Computed values

Al2 Cu1 Ni1 (R3m) / DFT (r2SCAN) (remark: doubtful) / average Fermi velocity: 5.229 10⁵ m/s
fcc Ru / GFN1-xTB (tight binding) / average volume per atom: 14.1 Å³/atom [observed: Ru (P63/mmc): volume = 13.57 Å³/atom (diffraction)]
MgAgC2 (P-6m2), at 6 GPa / DFT-LDA / average volume per atom: 13.2 Å³/atom
CdZn4SSe4 (Imm2) / DFT (PBEsol) / m_h* (harmonic average over directions): 0.262 m_e
F6 Rb2 Sn1 (P-3) / HSE06@PBE / computed VBM–CBM gap: 7.48 eV
GaAlNP (P3m1) / DFT (PBEsol) / average volume per atom: 15.5 Å³/atom
spinel MgLu2Se4 / DFT (PBE) / average volume per atom: 27.4 Å³/atom
WSi2C3 (P3m1) / SevenNet-l3i5 (machine-learned potential) / average volume per atom: 11.2 Å³/atom
Fe2 Mn1 Ni5 Pd4 (P4mm) / DFT (PBEsol) / net spin moment: 1.17 μB per atom
Hf1 Nb1 Si2 (Pmmm) / PET-OMat-S (machine-learned potential) / average volume per atom: 16.8 Å³/atom
O2 Pb1 Sn1, freestanding sheet / HSE06@PBE / ionization energy: 5.29 eV
Ge1 Hf1 O4 (Cmmm) / PBE0 / computed smallest direct gap: 3.903 eV
O1 Zn1 / PET-MAD-S 1.6+D3(BJ) (machine-learned potential) / average volume per atom: 11.7 Å³/atom [observed: volume = 11.90 Å³/atom (293 K, diffraction)]
K4 O4 Sn1 (P-43m) / DFT (PBEsol) / calculated density: 3.295 g/cm³ / avg. NN distance r_NN: 2.367 Å / unit cell dimension a: 5.549 Å / mean radius of the first coordination shell around the oxygen site: 1.991 Å [observed: K4 O4 Sn1 (P-1): density = 3.12 g/cm³]
La1 O3 Y1 (P3m1), under biaxial strain of +3% in the (10-10) plane / DFT (r2SCAN) / c lattice constant: 6.171 Å / calculated density: 5.959 g/cm³ / avg. NN distance r_NN: 2.309 Å / shortest Y nearest-neighbour distance: 2.236 Å / distance from Y to its farthest first-shell neighbor: 2.256 Å / out-of-plane strain ε_⊥ for the (10-10) orientation: -3.273 %
Mo1 S8 Sn3 (R-3m) / DFT (PBE) / average volume per atom: 24.0 Å³/atom